Crystal; Symmetry; Method; Remark; Energy of formation [eV per atom]; measured
RbBF4; Cmcm; SevenNet-0+D3(BJ) (machine-learned potential); -; -3.01; RbBF4 (Pnma): formation enthalpy -1880 kJ/mol (298.15 K, National Bureau of Standards critical evaluation of thermochemical measurements)
Al5P2As2Sb; Imm2; PET-MAD-S 1.6 (machine-learned potential); -; -0.56; -
PdZnAl; F4̄3m; MACE-MPA-0 (machine-learned potential); -; -0.42; -
HfGe2SiO8; Pmmm; PBE; doubtful: it includes the strain energy of another functional's geometry; -2.13; -
ordered Mg₀.₂₅Cd₀.₇₅O; Pm; PBEsol; -; -1.43; -
Li₅AuCl₆; C2/m; LDA; -; -1.66; -
HfSnO₄; I4₁md; PBE; -; -2.53; -
Be₂Pd₃; Fmmm; PBE; doubtful: it relaxed to a cell whose proportions differ from the given one's by over 8%; -0.55; -
GaAlNSb; R3m; PBE+D3; -; 0.01; -
CdSn₂Se₂Te; Imm2; MACE-MPA-0 (machine-learned potential); -; -0.39; -
TaAs; I41md; r2SCAN; -; -0.63; -
ordered Mg₀.₅Zn₀.₅Se; P3m1; PBE; -; -0.96; -
ordered Sc₀.₅Ga₀.₅N; R3̄m; vdW-DF-cx; -; -1.38; -
BaSrHf₂O₆; Amm2; LDA; -; -3.80; -
Ag₂WO₄; Fd3̄m; PBEsol; -; -1.21; Ag2WO4 (phase not stated): formation enthalpy -221.2 kcal/mol (298 K)
zinc-blende GaAs; F4̄3m; TPSS; -; -0.34; formation enthalpy -71 kJ/mol (298 K)